At the r2SCAN+U level, Rb2NaCrF6 [Fm-3m, #225] shows a B_0 of 49 GPa.

According to r²SCAN, Ti3SiO [Cmcm, #63] has a B_0 of 182 GPa.

According to r²SCAN, Sc2SnC [P6_3/mmc, #194] has a B_0 of 101 GPa.

At the r2SCAN+rVV10 level, 1T-hafnium ditelluride shows a B_0 of 27 GPa.

At the r2SCAN+rVV10 level, Ruddlesden-Popper Ba3Zr2S7 [I4/mmm, #139] shows a B_0 of 67 GPa.

At the r2SCAN+rVV10 level, LiFeP [P4/nmm] shows a B_0 of 52 GPa.

At the r²SCAN level, 3C-silicon carbide shows a B_0 of 227 GPa. Experimentally, it has a bulk modulus of 225 GPa (β (3C), 298 K, from elastic constants).

According to r²SCAN, cobalt triantimonide (CoSb3) [Im-3, #204] has a B_0 of 92 GPa. Experimentally, CoSb3 (Im-3) has a bulk modulus of 81 GPa (skutterudite).

According to r²SCAN, Pt2ZrIn [Fm-3m] has a B_0 of 174 GPa.

According to r²SCAN, TiNb3S6 [P6_322, #182] has a B_0 of 97 GPa.

According to r²SCAN, VW [Cmmm, #65] has a B_0 of 256 GPa.

At the r²SCAN level, ScAsO3 [Pnma, #62] shows a B_0 of 137 GPa.

At the r2SCAN+rVV10 level, Ta3Ni7 [P-1, #2] shows a B_0 of 249 GPa.

According to r²SCAN, CrTi2Se4 [C2/m] has a B_0 of 66 GPa.

At the r²SCAN level, ordered Ba0.5Ca0.5O [Pnma, #62] shows a B_0 of 84 GPa.

According to r2SCAN+rVV10, Hf2Se3 [Cc, #9] has a B_0 of 79 GPa.

According to r2SCAN+rVV10, PbHo3Te2 [Immm, #71] has a B_0 of 66 GPa.

According to r²SCAN, La5Ir2O12 [C2/m, #12] has a B_0 of 141 GPa.

According to r2SCAN+rVV10, LiBeAs [P4/nmm, #129] has a B_0 of 58 GPa.

At the r²SCAN level, LaZnAl [P63mc] shows a B_0 of 62 GPa.

According to r2SCAN+rVV10, InAlSb2 [I-42d] has a B_0 of 52 GPa.

According to r2SCAN+rVV10, Sb3SeS3 [P-1, #2] has a B_0 of 17 GPa.

According to r²SCAN, Fe4AlSi3 [P4/mmm] has a B_0 of 260 GPa.

At the r2SCAN+U level, ScV15O24 [P1, #1] shows a B_0 of 217 GPa.

According to r²SCAN, MgPt2 [Fd-3m, #227] has a B_0 of 173 GPa.

According to r²SCAN, NiV3S6 [P-1, #2] has a B_0 of 65 GPa.

According to r²SCAN, Mn3Al2Ge [Cmmm, #65] has a B_0 of 104 GPa.

According to r2SCAN+U, BaMn2O(AsO4)2 [C2] has a B_0 of 60 GPa.

According to r²SCAN, Na2Sr2Cd15 [R-3m, #166] has a B_0 of 45 GPa.

At the r2SCAN+rVV10 level, CaY2Ge4O12 [P4/nbm] shows a B_0 of 123 GPa.

According to r²SCAN, C40 vanadium disilicide has a B_0 of 188 GPa. In experiments on VSi2 (P6422), the bulk modulus is 167.2 GPa (single crystal, Hill average of measured single-crystal elastic constants).

According to r²SCAN, Ba7Au5 [C2/m, #12] has a B_0 of 23 GPa.